Calculated properties

GaS, free-standing 2D crystal, uniaxial strain εyy = +1.5%, y in-plane and ⊥ shortest lattice vector / PBE0@PBE / calculated minimum vertical band gap: 3.896 eV
BaPtSb (space group P-6m2) / DFT (PBEsol) (remark: doubtful) / ⟨vF⟩: 4.224 10⁵ m/s
tetragonal GePb2Sn (space group No. 115) / r2SCAN meta-GGA / bulk elastic modulus: 38 GPa
monoclinic Al3As2Sb (space group No. 8) / PET-OMAD-S (machine-learned potential) / volume per atom: 24.9 A^3/atom
willemite-II Si3N4 (space group I-43d) / PW91 / volume per atom: 9.9 A^3/atom; vs experimental value: Si3N4 (P63/m): volume 10.40 Å³/atom (295 K, diffraction)
hexagonal B4La2Pt3Ru3 (space group No. 191) / DFT (PBEsol) / lattice constant a: 5.693 Å / c-axis lattice parameter: 5.880 Å / ρ: 12.17 g/cm3 / avg. NN distance rNN: 2.298 Å / shortest La–neighbor distance in the first coordination shell: 2.839 Å / distance from La to its farthest first-shell neighbor: 3.287 Å
rhombohedral Au2In3Pd (space group No. 160), at 8 GPa / DFT (PBE) / density of electronic states g(E) within roughly 0.2 eV on either side of the Fermi level: 0.379 states/eV per atom
AuS2 (space group Fmmm) / LAK / density of electronic states g(E) within roughly 0.2 eV on either side of the Fermi level: 0.952 states/eV per atom / ⟨vF⟩: 3.180 10⁵ m/s
tetragonal O6PbSnTi2 (space group No. 123) / DFT (PBEsol) / directionally averaged hole effective mass (harmonic mean): 0.340 m₀
monoclinic NbO8Ti3 (space group No. 10), shear strain of +1.5% between the [010] and [001] directions / r2SCAN meta-GGA (remark: doubtful) / density of electronic states g(E) within roughly 0.4 eV on either side of the Fermi level: 0.332 states/eV per atom
monoclinic InN4Sc2Y (space group No. 10), shear strain of +1.5% between the [100] and [010] directions / DFT (PBEsol) (remark: without LO-TO splitting) / highest Γ-point phonon frequency: 612 cm^-1
NaTl-type AlLi, -0.75% (001) biaxial strain / revPBE / lowest optical phonon frequency at Γ (imaginary shown as negative): 270.6 cm^-1
monoclinic Ge3O8Si (space group No. 10), +2.4% (010) biaxial strain / DFT (PBEsol) / me*: 0.27 m₀
tetragonal AlSn2 (space group No. 139), uniaxially strained by -4.5% along [110], zero transverse strain / r2SCAN+rVV10 / density of electronic states g(E) within roughly 0.2 eV on either side of the Fermi level: 0.493 states/eV per atom
Pd (space group Fm-3m), +1% biaxial strain in the (001) plane / DFT-LDA / density of electronic states g(E) within roughly 0.2 eV on either side of the Fermi level: 2.121 states/eV per atom / ⟨vF⟩: 2.975 10⁵ m/s
eta-Hf3N2 (space group R-3m), +2% biaxial strain in the (0001) plane, other dimensions held / r2SCAN meta-GGA / avg. NN distance rNN: 2.295 Å / shortest N–neighbor distance in the first coordination shell: 2.275 Å / distance from N to its farthest first-shell neighbor: 2.324 Å